formula, space group, case, functional, remark, result, expt.
full-Heusler MnCo2Sn, -, uniaxially strained by -1.5% along [110], SevenNet-l3i5 (machine-learned potential), without LO-TO splitting, highest zone-center phonon frequency 212 cm⁻¹, -
HfV3S3Se5, "P3m1, No. 156", -, HLE17, doubtful, net magnetic moment 0.1 μB per atom, -
In3Al3P2As4, "P3m1, No. 156", -, HSE06, -, formation energy -0.5 eV per atom, -
Sr2MgS3, "P-3m1, No. 164", -, r2SCAN, -, formation energy -2.1 eV per atom, -
Zr8Pt2AgAu, "I4/mmm, No. 139", -2.4% (100) biaxial strain, EAM (force field), without LO-TO splitting, highest zone-center phonon frequency 201 cm⁻¹, -
Ca3Pt2Au, "P4/mmm, No. 123", -, MACE-MPA-0 (machine-learned potential), -, bulk modulus 62 GPa, -
W3Al2, "P4/mbm, No. 127", in the Ta3Al2 lattice, PBEsol, -, density of states within about 0.2 eV of the Fermi level 0.782 states/eV per atom, -
PbS, "P21/m, No. 11", 1.5 GPa, HSE06, -, calculated smallest direct gap 1.298 eV, "PbS (rocksalt, Fm-3m) at ambient pressure: smallest direct gap = 0.41 eV (300 K)"
half-Heusler ScPtSb, -, -1% (110) biaxial strain, SCAN+rVV10, -, volume 21 Å³ per atom, -
W2Cu3Zn, "P4/mmm, No. 123", -, r2SCAN, -, formation energy 0.2 eV per atom, -
h-BN, "P63/mmc, No. 194", -, HSE06, -, calculated smallest direct gap 5.981 eV, "BN (hexagonal (h-BN), P63/mmc): smallest direct gap = 6.4 eV (film, 300 K, photocurrent spectroscopy)"
LuScCu2O4, "P-3m1, No. 164", -, HSE06, -, calculated smallest direct gap 3.899 eV, -